DFT results

Crystal & Space group & System & Functional & Remark & Calculated VBM–CBM gap [eV] & experimental value \\
\hline
FeBiTe & P21/c & - & PBE0 & doubtful: the cells may differ in a second way, such as a distortion that only some of them made, so their differences needn't come from the stated change & 1.35 & - \\
V2CuS4 & Imm2, orthorhombic & at p = 5 GPa & r2SCAN+D3(BJ)-ATM & - & 0.00 & V2CuS4 (spinel, Fd-3m) at ambient pressure: band gap 0 eV (a metal, no gap) \\
InAlSb2 & R3m, rhombohedral & [11-20] axis strained by +1.6%, remaining dimensions unchanged & DFT-r2SCAN & - & 0.65 & - \\
tin(IV) sulfide & Pnnm, orthorhombic & - & HISS & - & 0.57 & SnS2 (P-3m1): band gap 2.28 eV (single crystal, 300 K, indirect, XPS and IPES) \\
SrZn2GaGe & I4mm, tetragonal & - & PBEsol+D3(BJ) & - & 0.00 & - \\
Ta6Te3S & Amm2, orthorhombic & uniaxial strain ∥ [010]: -1% & HSE06+D3(BJ) & - & 0.00 & - \\
Ba2AgCuSb2 & P-6m2, hexagonal & - & MS2 & - & 0.00 & - \\
ZnAlAsSe & R3m, rhombohedral & -1% (0001) biaxial strain & DFT-HSE06 & - & 2.47 & - \\
vacancy-ordered double perovskite cesium zirconium bromide & - & - & LDA (VWN) & - & 2.61 & Cs2ZrBr6 (Fm-3m): optical gap 3.76 eV (nanostructure, UV-visible absorption onset) \\
Ga2GeTe & I-42d, tetragonal & +3% biaxial strain in (001), no Poisson relaxation & CAM-B3LYP & - & 2.58 & - \\
ZrAuIn & P6_3mc, hexagonal & - & mTASK & - & 0.00 & - \\
RbAg2H2F & I4/mmm, tetragonal & - & DD-RSH-CAM & - & 2.71 & - \\
InGaS2 & R3m, rhombohedral & -3% biaxial strain in (0001), no Poisson relaxation & HLE17 & - & 2.07 & - \\
pyrite-type platinum diantimonide & Pa-3, cubic & - & rev-vdW-DF2 & - & 0.00 & band gap 0.11 eV (single crystal, thermal gap, resistivity) \\
Ga2Al4P3Bi3 & P-4m2, tetragonal & at the lattice parameters of Ga2Al4P3Sb3 & DFT (LDA) & doubtful: the gap is so narrow that the bands may be crossed or inverted & 0.05 & - \\
SrBi2O4 & C2/m, monoclinic & - & DD-r2SCANH & - & 4.55 & - \\
BeSiAs2 & I-42d & on the lattice of BeSiP2 & GW (G0W0@r2SCAN) & - & 1.31 & - \\
CdAu2Al & Cm, monoclinic & - & DFT-HSE06 & - & 0.00 & - \\
MgCdZnO3 & P63mc & - & N12-SX & - & 2.20 & - \\
Rh5Au & P4/mmm, tetragonal & - & optB88-vdW & - & 0.00 & - \\
MnSnF6 & Fm-3m, cubic & - & DD-r2SCANH & not the ground state & 7.30 & - \\
Rh2PtNiAl4 & R-3m, rhombohedral & [1-100], [0001] shear strain component = +1.5% & HSEsol & - & 0.00 & - \\
NiSnF6 & R-3, rhombohedral & - & DFT-HSE06 & - & 5.37 & - \\
TaMnRh2 & P4/mmm, tetragonal & - & DFT-HSE06 & doubtful: it relaxed to a cell whose proportions differ from the given one's by over 8% & 0.00 & - \\